Compound, Space group, Case, experiment, Functional, Remark, Result
rhombohedral CoCdO2, No. 166, same cell size and shape as CoNiO2, -, WC, -, density of states N(E) averaged over approximately E_F ± 0.2 eV 0.985 states/eV per atom; mean magnitude of the group velocity on the Fermi surface 1.230 10⁵ m/s; spin polarization near the Fermi level -63.38 %; largest atomic spin magnetic moment 2.389 μ_B
monoclinic GeSi2N4, No. 9, biaxially strained by -1% in the (010) plane, -, GLLB-SC, -, calculated bandgap energy 4.95 eV
hexagonal AlB2Sb3, No. 187, -, -, DFT (PBE), -, density of states N(E) averaged over approximately E_F ± 0.4 eV 0.329 states/eV per atom
monoclinic CoCr2O5, No. 4, -, -, PBE+U, -, enthalpy of formation -1.74 eV atom⁻¹
tetragonal CaMgNH, No. 119, -, -, DFT (PBE), -, "calculated direct gap E_g,dir 1.858 eV"
hexagonal ZrMoS4, No. 187, "under uniaxial strain of +1.5% in the [11-20] direction, other dimensions fixed", -, RPBE, doubtful, density of states N(E) averaged over approximately E_F ± 0.2 eV 0.172 states/eV per atom
monoclinic Hf4Zr2CN5, No. 8, -, -, MACE-MPA-0 (machine-learned potential), -, K_0 268 GPa
rhombohedral Na2HCl, No. 166, -, -, PET-OMat-S+D3(BJ) (machine-learned potential), -, mean atomic volume 17.8 Å3/atom
tetragonal Cs2PbSnI6, No. 83, biaxially strained by -1% in the (001) plane, -, PET-OMAD-S (machine-learned potential), -, strain energy E_s 0.945 meV/atom; direction-averaged in-plane stress σ_ip (positive for tension) -0.335 GPa
trigonal TiSnS4, No. 156, -, -, PET-OMat-S+D3(BJ) (machine-learned potential), -, enthalpy of formation -0.94 eV atom⁻¹
monoclinic BaSrSi4, No. 10, -, -, r²SCAN+D3(BJ), -, density of states N(E) averaged over approximately E_F ± 0.2 eV 0.233 states/eV per atom
tetragonal SnZnO2, No. 99, at a pressure of 6 GPa, -, PW91, -, calculated bandgap energy 0.63 eV
monoclinic CdP4, No. 14, +0.75% [001] uniaxial strain, unstrained CdP4 (P21/c): volume 20.67 Å³/atom (diffraction), SevenNet-0 (machine-learned potential), -, mean atomic volume 20.9 Å3/atom
ZrPtS2Se2, -, sheet, -, HSE06 hybrid DFT, doubtful, ionization energy 6.26 eV
HfSnSe2S2, -, "2D sheet, uniaxial strain of -1.6% in the sheet plane, transverse to the shortest primitive vector", -, DFT (PBE), -, strain energy E_s 1.777 meV/atom; uniaxial stress (tension positive) -0.851 N/m
B2 AuZn, Pm-3m, +3% shear strain between [001] and [110], -, MACE-MPA-0 (machine-learned potential), -, lowest zone-center optical phonon frequency (negative if imaginary) 113.2 cm-1
rhombohedral Ti5Al2C3, No. 166, -0.5% [0001] uniaxial strain, -, DFT (PBE), -, mean atomic volume 13.2 Å3/atom
VMnZn, Ama2, -, -, PET-OMat-S (machine-learned potential), -, G_Hill 42.72 GPa; isotropic Young's modulus in the Voigt–Reuss–Hill (VRH) scheme 114.4 GPa
orthorhombic SnGeO4, No. 65, +0.5% [100] uniaxial strain, -, DFT (PBE), -, d_max from Ge to its first coordination shell 1.961 Å; ⟨ε_⊥⟩ -0.081 %
hexagonal CdZnSe2, No. 186, biaxially strained by -1.5% in the (0001) plane, -, Stillinger-Weber (force field), -, lowest zone-center optical phonon frequency (negative if imaginary) 45.30 cm-1
trigonal Pb3STe2, No. 164, -, -, DFT (PBEsol), doubtful: it includes the strain energy of another functional's geometry, enthalpy of formation -0.39 eV atom⁻¹
orthorhombic Fe3Co2, No. 69, -, -, DFT-LDA, -, net spin moment 2.06 μB/atom
monoclinic Cd3ZnSe2Te2, No. 8, -3% [001] uniaxial strain, -, DFT (PBE), -, mean atomic volume 30.8 Å3/atom
tetragonal LaZnPO, No. 129, biaxially strained by +0.5% in the (100) plane, "unstrained LaZnPO (tetragonal, isostructural with LaFePO, P4/nmm): a = 4.042, c = 8.906 Å (300 K, powder XRD)", DFT (PBE), -, cell length c 8.996 Å; volumetric mass density 5.653 g cm⁻³; average distance from each atom to its closest neighbor 2.434 Å; smallest first-neighbour distance of oxygen 2.373 Å; d_max from O to its first coordination shell 2.381 Å; perpendicular strain ε_⊥ along the (100) normal -0.234 %